First-principles data

When a P-for-Ge substitution (site 1 of 2) in ordered Ge₀.₂₅Si₀.₇₅ in P4̄m2, no. 115 (1/12 substitution) is calculated with r²SCAN, the length of lattice vector a is 3.894 Å, the lattice parameter c is 16.29 Å, the average distance from the dopant site to its 4 nearest neighbors is 2.345 Å and the change in average atomic volume is -0.682 %.
We ran GGA-PBEsol on a Pd-for-Al substitution in ZnAl₂O₄ spinel in Fd3̄m, no. 227 (1/8 substitution) and found that its substitution energy is 7.45 eV.
When a (112̄0) slab of In₄AlN₃P₂ in R3m, no. 160 (thickness t = 5.5 Å) is calculated with HSE, the electron affinity χ is 4.20 eV.
When a Rh-for-Co substitution in AgCoF₄ in P2/m, no. 10 (1/4 substitution) is calculated with HSE, the calculated E_gap (HOMO-LUMO) is 1.490 eV, the total spin moment m_s of the cell is 4 μ_B and the largest local spin magnetic moment μ_spin is 3.225 μ_B.
When a F-for-O substitution (6-fold site) in Ba₂EuTaO₆ in I4/m, no. 87 (1/18 substitution) is calculated with r²SCAN (remark: doubtful: the run may have ended in a false, metastable or unconverged electronic or spin state), the near-Fermi-level density of states (DOS, window half-width ≈ 0.4 eV) is 0.322 states/eV per atom and the largest local spin magnetic moment μ_spin is 6.248 μ_B.
When a Nb-for-Np substitution in NpAl₃ in Pm3̄m, no. 221 (1/8 substitution) is calculated with HISS (remark: not the ground state), the near-Fermi-level density of states (DOS, window half-width ≈ 0.4 eV) is 0.516 states/eV per atom, the spin polarisation of the electronic states near the Fermi level is 26.16 %, the total spin moment m_s of the cell is 23.89 μ_B and the largest local spin magnetic moment μ_spin is 3.563 μ_B.
We ran HSE on a (1 1 1) slab of CuSn₂ in Fm3̄m, no. 225 (thickness t = 14.8 Å) and found that its calculated band-gap energy is 0.00 eV.
When a two-dimensional structure of ZrSnSSe₃ in Pmn2₁, no. 31 (thickness 1 layer) is calculated with r2SCAN+D3(BJ), the cleaving energy is 0.30 J m⁻².
When the (010) surface of LaCoC2 in Cc (10.8 Å film) is calculated with AM05 (remark: doubtful: the gap is so narrow that the bands may be crossed or inverted), the calculated lowest direct bandgap is 0.208 eV.
When a (0 1 0) slab of Fe₂CoNi₃ in Cmmm, no. 65 (thickness t = 10.4 Å) is calculated with MACE-MPA-0 (machine-learned potential), the E_surf is 2.59 J m⁻².
We ran HSE on a (1 0 0) slab of Co₃Ga in I4/mmm, no. 139 (thickness t = 3.6 Å) and found that its calculated band-gap energy is 0.00 eV.
We ran r2SCAN+SOC on a (1 0 0) slab of Sc₂Pt₂Ga in Immm, no. 71 (thickness t = 6.3 Å) (remark: doubtful: it includes the strain energy of another functional's geometry) and found that its E_surf is 1.65 J m⁻².
We ran AM05 on O substituting for N in Zr3AlN2 in P63/mmc (1 in 12) (remark: doubtful: it includes the strain energy of another functional's geometry) and found that its substitution energy is -1.33 eV.
We ran GGA-PBEsol on a neutral Hf vacancy (8-fold site) in Hf5Ge4 in P63/mcm (36-atom cell) and found that its near-Fermi-level density of states (DOS, window half-width ≈ 0.4 eV) is 0.450 states/eV per atom.
When IrCo₅Ni in I4mm, no. 107 is calculated with PBEsol+DMFT, the calculated band-gap energy is 0.00 eV.
When a (110) film of MoCr (about 10 Å thick) is calculated with rVV10, the work function is 4.84 eV.
We ran MS-PBEl on a Mo-for-Cr substitution in CrRu₃ in P6̄m2, no. 187 (1/9 substitution) (remark: doubtful: it includes the strain energy of another functional's geometry) and found that its substitution energy is -0.31 eV.
We ran r²SCAN on an Ir-for-Pt substitution (4-fold site) in Y₂Pt₃CuGe₄ in C222, no. 21 (1/9 substitution) and found that its substitution energy is 0.57 eV.
We ran r²SCAN on the (110) surface of DyHg in Pm-3m (7.8 Å film) and found that its calculated band-gap energy is 0.00 eV.
We ran GGA-PBEsol on an As-for-O substitution (site 2 of 2) in Mn₃B₂O₆ in Pnnm, no. 58 (1/24 substitution) (remark: not the ground state) and found that its total spin moment m_s of the cell is 59 μ_B and its largest local spin magnetic moment μ_spin is 4.330 μ_B.
When I substituting for Te in AgAl3As2Te2 in P-4m2 (1 in 8) is calculated with vdW-DF2 (remark: doubtful: it includes the strain energy of another functional's geometry), the substitution energy is 0.81 eV.
When the (110) surface of MgHfPt2Bi2 in I-42d (4.6 Å film) is calculated with HSE (remark: doubtful: it includes the strain energy of another functional's geometry), the E_surf is 0.99 J m⁻².
When ordered Sn₁.₅Si₁.₅N₄ in Pm, no. 6 is calculated with GGA-PBEsol (remark: doubtful), the hole effective mass m_h* harmonically averaged over directions is 2.106 m0.
We ran MS2 on a two-dimensional structure of α-SnSe in Pnma, no. 62 (layer count 2) and found that its calculated band-gap energy is 0.97 eV. When SnSe (alpha phase monolayer, staggered black-phosphorus type, Pnma) is measured, the band gap is 2.12 eV (monolayer, film, 4.2 K, scanning tunneling spectroscopy).
When the (001) surface of PdAsS in P213 (5.9 Å film) is calculated with GGA-PBEsol, the work function is 5.06 eV.
When a (112̄0) slab of CsMnInCl₆ in P312, no. 149 (thickness t = 6.5 Å) is calculated with GGA-PBEsol, the electron affinity χ is 4.22 eV.
We ran GGA-PBEsol on a neutral Au-on-Se antisite defect in Cs₅AuO₂Se in P4/mmm, no. 123 (36-atom cell, μ_i = μ_i(pure element)) and found that its defect formation enthalpy ΔH_f is 3.11 eV.
We ran GGA-PBEsol on a Ge-for-Al substitution (site 2 of 5) in CoAl₇ in P2/m, no. 10 (7.14% Ge doping) and found that its near-Fermi-level density of states (DOS, window half-width ≈ 0.4 eV) is 0.444 states/eV per atom.
We ran HSE on a (1 1 0) slab of Ca₃Mg₂Al in P4/mmm, no. 123 (thickness t = 8.1 Å) and found that its calculated band-gap energy is 0.00 eV.
When Ir₇Cu in Fm3̄m, no. 225 is calculated with GGA-PBEsol, the near-Fermi-level density of states (DOS, window half-width ≈ 0.4 eV) is 1.185 states/eV per atom.
We ran GGA-PBEsol on WRuCu2Al6 in Amm2 and found that its near-Fermi-level density of states (DOS, window half-width ≈ 0.2 eV) is 0.448 states/eV per atom, its Hill shear modulus is 54.41 GPa, its Young's modulus (Voigt–Reuss–Hill average) is 145.2 GPa, its Poisson's ratio from the Hill-averaged bulk and shear moduli is 0.335, its polycrystalline longitudinal elastic wave velocity v_l is 5.663 km s⁻¹ and its polycrystalline transverse sound velocity is 2.823 km s⁻¹.
When a neutral In vacancy in InAlPSb in Pmc21 (32-atom cell, from the pure elements) is calculated with HSE (remark: doubtful: it includes the strain energy of another functional's geometry), the defect formation enthalpy ΔH_f is 2.80 eV.